* Ag3AsS4 (Pmn21): r2SCAN meta-GGA lattice constant a 7.809 Å, b-axis length 6.982 Å, c lattice constant 6.606 Å, density 4.857 g cm⁻³, average nearest-neighbor distance 2.317 Å [measured: a = 7.801, b = 6.973, c = 6.567 Å (diffraction, on the paper's own axes)]